First-principles data

1. Sr5La5CuNi4O20 (P1): r²SCAN+U volume 13 A^3/atom
2. Ca2BiF2 (I4/mmm): r2SCAN volume 20 A^3/atom
3. LiAg3In (P21/m): r2SCAN volume 18 A^3/atom
4. Ta3C2 (R-3m): r2SCAN volume 13 A^3/atom
5. Gd3Ir2In4 (P-6): r2SCAN volume 23 A^3/atom
6. Ag2MgGeSe4 (I-4): r²SCAN+rVV10 volume 25 A^3/atom
7. Sc5GeS5 (C2/m): r²SCAN+rVV10 volume 20 A^3/atom
8. Ac2InTe (Fm-3m): r²SCAN+rVV10 volume 34 A^3/atom
9. HfZr2N4 (Pnma): r2SCAN volume 12 A^3/atom
10. NaCl-type cadmium telluride: r²SCAN+rVV10 volume 28 A^3/atom [observed: CdTe (F-43m): volume 34.01 Å³/atom (diffraction)]
11. Co2(PO4)F (Cc): r²SCAN+U volume 11 A^3/atom
12. 3R-niobium diselenide (R3m): r²SCAN+rVV10 volume 22 A^3/atom [observed: volume 21.62 Å³/atom (diffraction)]
13. K2Cu2ZrTe4 (Fmm2): r²SCAN+rVV10 volume 29 A^3/atom
14. CuAu-ordered Ga2AsP (P-4m2): r²SCAN+rVV10 volume 21 A^3/atom
15. Y15C19 (P4/mnc): r2SCAN volume 15 A^3/atom
16. NbAuAl2 (P4/mmm): r2SCAN volume 16 A^3/atom